DFT results

At the PET-MAD-S 1.6+D3(BJ) (machine-learned potential) level, Cs3MoO3H3 [R3, no. 146] (remark: without LO-TO splitting) shows a top optical phonon of 1450 cm-1.

At the PET-OMat-S (machine-learned potential) level, Hf4CoGa3 [Pmm2] (remark: without LO-TO splitting) shows a top optical phonon of 255 cm-1.

According to PET-OMat-S (machine-learned potential), Mn4Pd4Pt5 [I4/m] (remark: without LO-TO splitting) has a top optical phonon of 217 cm-1.

According to DFT-PBEsol, Cu2STe [I-42d, no. 122] (remark: without LO-TO splitting) has a top optical phonon of 335 cm-1.

At the vdW-DF2 level, Ga2TeSe [P-6m2, no. 187] (remark: without LO-TO splitting) shows a top optical phonon of 257 cm-1.

According to SevenNet-0 (machine-learned potential), Ba2La2O5 [P4/mmm] (remark: without LO-TO splitting) has a top optical phonon of 552 cm-1.

According to WC, Sc2PdAg [Fm-3m, no. 225] (remark: without LO-TO splitting) has a top optical phonon of 230 cm-1.

At the PET-OMat-S (machine-learned potential) level, Ti5WCo4 [P4/mmm, no. 123] (remark: without LO-TO splitting) shows a top optical phonon of 314 cm-1.

At the DFT-r2SCAN level, RuIr2Ge [Fm-3m, no. 225] (remark: doubtful; without LO-TO splitting) shows a top optical phonon of 190 cm-1.

At the MACE-MPA-0 (machine-learned potential) level, K2Al2Se3S [Pm, no. 6] (remark: without LO-TO splitting) shows a top optical phonon of 450 cm-1.

According to MACE-MPA-0 (machine-learned potential), BiScOS2 [P4/nmm, no. 129] (remark: without LO-TO splitting) has a top optical phonon of 533 cm-1.

At the MACE-MPA-0 (machine-learned potential) level, Ni5Ag2Sb [I4/mmm] (remark: without LO-TO splitting) shows a top optical phonon of 210 cm-1.

According to MACE-MPA-0 (machine-learned potential), Li2RuO3 [Immm, no. 71] (remark: without LO-TO splitting) has a top optical phonon of 485 cm-1. Measurements on Li2RuO3 (monoclinic dimerized honeycomb (valence bond crystal), P21/m) find a highest zone-centre phonon of 700 cm⁻¹ (single crystal, 300 K, infrared reflectance with Lorentz fit).

At the MACE-MPA-0 (machine-learned potential) level, Ta5TiGa2C2 [Amm2, no. 38] (remark: without LO-TO splitting) shows a top optical phonon of 519 cm-1.

At the MACE-MPA-0 (machine-learned potential) level, AuAg2SnBi [P3m1, no. 156] (remark: without LO-TO splitting) shows a top optical phonon of 109 cm-1.

At the MACE-MPA-0 (machine-learned potential) level, LaTlS2 [R-3m, no. 166] (remark: without LO-TO splitting) shows a top optical phonon of 235 cm-1.

According to PET-OMat-S (machine-learned potential), Sc4RhCu2Al [R-3m, no. 166] (remark: without LO-TO splitting) has a top optical phonon of 301 cm-1.

According to DFT-r2SCAN, CrOs3 [Pmmn] (remark: without LO-TO splitting) has a top optical phonon of 261 cm-1.

According to MACE-MPA-0 (machine-learned potential), Sr3PbTi2O9 [P-3m1] (remark: without LO-TO splitting) has a top optical phonon of 762 cm-1.

According to MACE-MPA-0 (machine-learned potential), TiTe5 [Cmmm, no. 65] (remark: without LO-TO splitting) has a top optical phonon of 181 cm-1.

According to DFT-PBEsol, AgAuZnSiTe4 [I-4, no. 82] (remark: without LO-TO splitting) has a top optical phonon of 331 cm-1.

At the GFN1-xTB (tight binding) level, Nb8Cd [I4/mmm, no. 139] (remark: without LO-TO splitting) shows a top optical phonon of 250 cm-1.

At the PET-OMat-S (machine-learned potential) level, SrMgGe4 [P6/mmm] (remark: without LO-TO splitting) shows a top optical phonon of 222 cm-1.

At the DFT-PBEsol level, Al2CS [P-4m2, no. 115] (remark: without LO-TO splitting) shows a top optical phonon of 710 cm-1.

According to DFT-PBEsol, TaCr2AlC2 [P6_3/mmc, no. 194] (remark: without LO-TO splitting) has a top optical phonon of 663 cm-1.

At the DFT-PBEsol level, MnRh2In [P4/mmm, no. 123] ((001) biaxial strain, ε∥ = +2%, ε⊥ = 0) (remark: without LO-TO splitting) shows a top optical phonon of 233 cm-1.

At the GAM level, In2BiS [P4/mmm, no. 123] (remark: without LO-TO splitting) shows a top optical phonon of 132 cm-1.

According to vdW-DF2, ZrSiC2 [P-4m2] (remark: without LO-TO splitting) has a top optical phonon of 690 cm-1.

At the SevenNet-0+D3(BJ) (machine-learned potential) level, CO2 [P42/mnm] (at 1.5 GPa) (remark: doubtful: it relaxed to a cell whose proportions differ from the given one's by over 8%; without LO-TO splitting) shows a top optical phonon of 2327 cm-1. As measured, CO2 (alpha-CO2 (cubic), Pa-3) has a highest zone-centre phonon of 2344 cm⁻¹ (film, 65 K, infrared transmission spectroscopy).

According to LDA+SOC, CsKCa2As2 [P4mm] (remark: without LO-TO splitting) has a top optical phonon of 230 cm-1.

According to DFT-PBEsol, GaAlN2 [C2/m, no. 12] (remark: without LO-TO splitting) has a top optical phonon of 687 cm-1.

According to GAM, GaAl3P4 [Pmm2] (+0.75% biaxial strain in the (100) plane) (remark: without LO-TO splitting) has a top optical phonon of 431 cm-1.